PBE run on PdNiAg2 (Pmmm), biaxially strained by -0.8% in the (010) plane finished: lattice constant a = 2.777 Å, lattice constant b = 3.984 Å, lattice constant c = 5.548 Å, density = 10.30 g/cm³, mean distance to the nearest neighbour = 2.732 Å, shortest distance from Ag to its first shell of neighbours = 2.690 Å
rigid-ion Morse (force field) run on Sn2SiGeO8 (Immm) finished: bulk modulus = 253 GPa
PBE+U run on Y2Mn2N3Cl3 (P-6m2) finished: density of states within about 0.2 eV of the Fermi level = 0.189 states/eV per atom, largest spin moment on one atom = 4.463 μB
LDA run on VWO5 (Pmn21), biaxially strained by +1.2% in the (001) plane finished: magnetic moment = 0.1 μB per atom
r²SCAN run on TiCrSb2 (P-3m1) (remark: doubtful) finished: magnetic moment = 0.5 μB per atom
r²SCAN run on PtNi3Si4 (Pm), biaxially strained by +1.5% in the (001) plane finished: longest distance from Pt to its first shell of neighbours = 2.770 Å, strain normal to the (001) plane = -1.372 %
r²SCAN run on WC-type ZrS (P-6m2) (remark: without LO-TO splitting) finished: highest zone-center phonon = 322 cm⁻¹
PBE run on InScO3 (R3m) (remark: doubtful) finished: hole mass (harmonic mean over directions) = 0.693 m_e
WC run on ordered Mo0.5W0.5O3 (P4mm), biaxially strained by +1.2% in the (110) plane finished: volume = 14 Å³ per atom
GW (G0W0 from PBE) run on rubidium hydroxide (RbOH) (P21/m), +1.5% (010) biaxial strain, out-of-plane dimension fixed finished: calculated band gap = 5.7 eV
LDA run on hexagonal cesium magnesium chloride, under uniaxial strain of +1.5% in the [0001] direction finished: calculated band gap = 5.0 eV; vs expt.: unstrained CsMgCl3 (P63/mmc): band gap = 8.5 eV
PBEsol run on spinel ZnSc2O4, biaxially strained by +1% in the (001) plane finished: density = 4.391 g/cm³, mean distance to the nearest neighbour = 2.045 Å, shortest distance from Sc to its first shell of neighbours = 2.096 Å, longest distance from Sc to its first shell of neighbours = 2.110 Å, strain normal to the (001) plane = -1.011 %